Calculated properties

Formula  Symmetry  observed  Method  Remark  Result
MgGa2S4  I-4, No. 82  -  DFT-HSE06  -  theoretical minimum direct band gap 3.91 eV
Li2Mg3(CN2)3(N3)2  C2/m  -  r2SCAN+rVV10  -  theoretical minimum direct band gap 3.48 eV
RuP4  C2/c  RuP4 (r, CdP4 type, P21/c): band gap = 0.38 eV (powder, 300 to 500 K, thermal gap, twice the resistivity activation energy, resistivity vs temperature)  DFT-HSE06  -  theoretical minimum direct band gap 2.02 eV
Li4VO4F  P-1, No. 2  -  DFT-HSE06  -  theoretical minimum direct band gap 5.70 eV
MgCdSi2P4  Pc, No. 7  -  DFT-HSE06  -  theoretical minimum direct band gap 2.49 eV
La2MnGeO6  Fm-3m  -  r2SCAN+U  -  theoretical minimum direct band gap 0.99 eV
MgSn2Cl6  R3, No. 146  -  DFT-HSE06  -  theoretical minimum direct band gap 4.63 eV
KMnZrF7  Cmcm, No. 63  -  DFT-PBE  -  theoretical minimum direct band gap 2.98 eV
Sr2TeI2  P-3m1, No. 164  -  DFT-HSE06  -  theoretical minimum direct band gap 4.06 eV
Na2PtH4  I4/mmm, No. 139  -  r2SCANh  -  theoretical minimum direct band gap 3.24 eV; density 4.54 g/cm^3; energy above the lowest-energy combination of other phases -38 meV atom⁻¹
Sr2AcOsO6  P21/c, No. 14  -  DFT-r2SCAN  -  theoretical minimum direct band gap 1.30 eV
Li2NiF6  P42/mnm, No. 136  -  DFT-HSE06  -  theoretical minimum direct band gap 4.12 eV
α-Li2IrO3  C2/m  band gap = 0.34 eV (optical conductivity onset)  DFT-PBE  -  theoretical minimum direct band gap 0.27 eV
NaAl2F7  Pmmn, No. 59  -  r2SCAN+rVV10  -  theoretical minimum direct band gap 7.42 eV
LiTlO2  P-4m2  -  DFT-HSE06  -  theoretical minimum direct band gap 1.54 eV
Na4FeO2F3  P21/m, No. 11  -  r2SCAN+U  -  theoretical minimum direct band gap 3.05 eV
Sr2SeI2  P-3m1, No. 164  -  DFT-HSE06  -  theoretical minimum direct band gap 4.39 eV
AgSbO3  P-31c, No. 163  AgSbO3 (Fd-3m): optical gap = 2.3 eV (at room temperature, by spectroscopic ellipsometry, on a polished pressed pellet)  DFT-HSE06  -  theoretical minimum direct band gap 1.75 eV
Rb3Bi2F9  P-3m1, No. 164  -  DFT-HSE06  -  theoretical minimum direct band gap 5.46 eV
příbramite (CuSbSe2)  Pnma, No. 62  -  DFT-HSE06  -  theoretical minimum direct band gap 1.30 eV
Rb3CrCl5  C2/c  -  r2SCAN+U  -  theoretical minimum direct band gap 2.46 eV
K4ZnTe3O12  R-3m, No. 166  -  DFT-HSE06  -  theoretical minimum direct band gap 2.85 eV
CaCdSi2O6  C2/c, No. 15  -  DFT-r2SCAN  -  theoretical minimum direct band gap 4.53 eV
Ca2Sb  I4/mmm, No. 139  -  DFT-HSE06  -  theoretical minimum direct band gap 0.62 eV
CuScW2O8  C2/c, No. 15  -  DFT-HSE06  -  theoretical minimum direct band gap 2.37 eV; bandgap calculated with spin–orbit coupling (SOC) 2.24 eV; density 7.19 g/cm^3; energy above the lowest-energy combination of other phases 48 meV atom⁻¹
Pr2O2Te  I4/mmm, No. 139  -  DFT-PBE  4f levels left out  theoretical minimum direct band gap 2.16 eV
cubic double perovskite Sr2AlTaO6  -  -  DFT-PBE  -  theoretical minimum direct band gap 3.66 eV
ordered In0.5Al0.5F3  Imma, No. 74  -  DFT-HSE06  -  theoretical minimum direct band gap 7.72 eV
LaAs2  P21/c, No. 14  -  DFT-HSE06  -  theoretical minimum direct band gap 1.23 eV
CsCrBr3  C2/c, No. 15  -  r2SCAN+U+rVV10  -  theoretical minimum direct band gap 1.39 eV
SrCo3O6  Cm, No. 8  -  r2SCAN+U  -  theoretical minimum direct band gap 1.65 eV
LiMnSi2O6  Cmce, No. 64  -  r2SCAN+U  -  theoretical minimum direct band gap 3.14 eV